With LDA, we obtain for HfZr₂S₂Se₄ (P3m1, trigonal) a calculated electronic band gap of 0.23 eV.
With MS-PBEl, we obtain for Mn3Si (Pm-3n) a D(E) averaged from about 0.4 eV below to about 0.4 eV above E_F of 1.220 states/eV per atom, a spin polarization around the Fermi energy of 36.55 % and a maximum local spin moment of 0.744 μB. In experiments on Mn3Si (Heusler type, Fm-3m), the ordered moment is 2 μB (for Mn, Mn I site, approximate).
Calculations on MgZnO₂ (P4̄m2, tetragonal) with HSE06 yield a calculated electronic band gap of 3.68 eV. Experimentally, Mg0.5Zn0.5O (alloy) has a band gap of 4.5 eV (film).
Calculations on sodium tellurate (I4̄2m, tetragonal) with PBEsol yield an electron effective mass m* of 0.66 m0.
With r2SCAN, we obtain for Zr2Al (I4/mcm) (+3% uniaxial strain along [100]) a unit-cell parameter c of 5.380 Å, a ρ of 5.460 g/cm3, an average distance from each atom to its closest neighbor of 2.853 Å, a shortest Al–X distance (X in the first shell) of 2.690 Å, a maximum distance from Al to its first-shell neighbors of 2.948 Å and a mean lateral strain ε_lat of -0.992 %. In the lab, unstrained Zr2Al (I4/mcm) shows a = 6.854, c = 5.501 Å (powder, X-ray diffraction). In the lab, unstrained Zr2Al (phase not stated) shows a density of 5.654 g/cm³ (X-ray density).
With PBEsol, we obtain for Ru2CoAl4 (R-3m) a V/N of 14.0 Å^3/atom.
With r2SCAN, we obtain for Zr3Sc3Ru2Pt4 (I4/mmm) a V/N of 17.7 Å^3/atom.
With r²SCAN+D3(BJ)-ATM, we obtain for Be4Te3Se (Amm2) a wavenumber of the lowest-lying optical phonon at the Brillouin zone centre (negative if imaginary) of 24.21 cm⁻¹, an average ε_∞ of 6.328 and a zero-frequency electronic refractive index (directional average) of 2.515.
With PBEsol, we obtain for Pb₂AlTaO₆ (Fm3̄m, cubic) an electron effective mass m* of 0.26 m0.
With LDA, we obtain for Zn₂NiSi (P6₃/mmc, hexagonal) an E_f of -0.24 eV atom⁻¹.
Calculations on B-type Sc2O3 (C2/m) with HSE12s yield a calculated electronic band gap of 5.64 eV. When Sc2O3 (Ia-3) is measured, the optical gap is 5.65 eV (polycrystal, Tauc analysis of the UV absorption edge).
Calculations on Fe3GaPb2 (P6/mmm) with HSE06 yield an E_f of 0.21 eV atom⁻¹.